[PBEsol+D3] BiSbSTe2 [R3m], 2D form, 3 layers thick (remark: doubtful): ionization potential = 4.8 eV
[PBE] beta-Ga2O3 [C2/m], (100) surface, 6.0 Å film: ionization potential = 7.2 eV
[r²SCAN] ordered InP0.2As0.8 [R3m], (11-20) slab, 8.6 Å thick layer: ionization potential = 5.2 eV
[LDA] ordered Ga0.4Al0.6As [Cm], (11-20) slab, 8.0 Å thick layer: ionization potential = 5.3 eV
[PBE] beta-germanium(IV) nitride [P6_3/m], (0001) slab, 7.7 Å thick layer: ionization potential = 5.9 eV
[HSEsol] TiWO5 [Pmn2_1], (100) slab, 5.7 Å thick layer: ionization potential = 8.2 eV
[RPBE] antifluorite dilithium selenide [Fm-3m], (111) slab, 17.4 Å thick layer: ionization potential = 4.4 eV
[PBE] TiSnO4 [Cmmm], (010) surface, 13.4 Å film: ionization potential = 7.3 eV
[r2SCAN+rVV10] 2H-WS2 [P63/mmc], sheet, 4 layers: ionization potential = 5.4 eV [experimental value: WS2 (R3m): ionisation energy 5.74 eV (film, 1 layer)]
[PBEsol] tetragonal SiS2 [I-42d], (110) surface, 7.6 Å film: ionization potential = 6.7 eV
[r²SCAN] ordered AlP0.75As0.25 [Cm], (010) slab, 5.9 Å thick layer: ionization potential = 5.7 eV
[PBE] ordered GeS0.5Se0.5, 2D form: ionization potential = 4.8 eV
[PBEsol] zincblende mercuric selenide [F-43m], (110) slab, 6.6 Å thick layer: ionization potential = 5.3 eV [experimental value: HgSe (F-43m): ionisation energy 5.8 eV (photoelectric threshold)]
[PBEsol] Mg4GaBi [R-3m], (11-20) slab, 4.7 Å thick layer: ionization potential = 3.7 eV
[PBE] sphalerite (zinc(II) sulfide), (110) slab, 15.2 Å thick layer: ionization potential = 6.0 eV [experimental value: ionisation energy 7.5 eV ((110) face, photoemission)]
[PBE] MoTeSe, 2D form (remark: doubtful): ionization potential = 5.1 eV
[HSE06@PBE] Ge2BiSbTe5 [Cm], (010) surface, 6.2 Å film (remark: doubtful: differences from other cells or methods may come from unequal k-meshes, smearings or other settings): ionization potential = 4.8 eV
[LDA] GeSe, sheet: ionization potential = 4.4 eV
[r²SCAN] TiSiN2O [Cc], (010) slab, 11.6 Å thick layer: ionization potential = 5.4 eV
[WC] Ga5PAs4 [R3m], (11-20) surface, 4.0 Å film: ionization potential = 5.2 eV
[RPBE] ordered Hf0.5Zr0.5O2 [I4_1/a], (110) slab, 3.6 Å thick layer: ionization potential = 5.9 eV
[PBE0@PBE] Na2H6SnO6 [R-3], 2D form, 2 layers thick: ionization potential = 7.6 eV
[PBE] PbSnS2 [R-3m], (10-10) surface, 6.0 Å film: ionization potential = 4.5 eV
[PBEsol+D3] CdZn2O3 [P3m1], (11-20) slab, 8.4 Å thick layer: ionization potential = 5.7 eV
[PBEsol] Pb5S4Se [R-3m], (11-20) surface, 4.2 Å film: ionization potential = 4.8 eV
[PBE] BiCuSeO [P4/nmm], (100) slab, 4.0 Å thick layer: ionization potential = 3.9 eV
[PBE] HAlSO, 2D form: ionization potential = 5.7 eV
[PBE+D3(BJ)] corundum-type indium sesquioxide, (0001) slab, 4.9 Å thick layer: ionization potential = 5.7 eV [experimental value: In2O3 (Ia-3): ionisation energy 8.15 eV]
[PBE] Rh2S3 (rhodium sesquisulfide), (0001) thin film, t ≈ 8 Å, outermost Rh atoms replaced with Ir: ionization potential = 5.3 eV
[r2SCAN+rVV10] In3Al3Se4Te2, 2D form (remark: doubtful): ionization potential = 5.5 eV
[PBEsol] CaMgSi (calcium magnesium silicide) [Pnma], (001) slab, 4.1 Å thick layer: ionization potential = 2.7 eV
[optB86b-vdW] Sc2Ge2S5, 2D form: ionization potential = 6.1 eV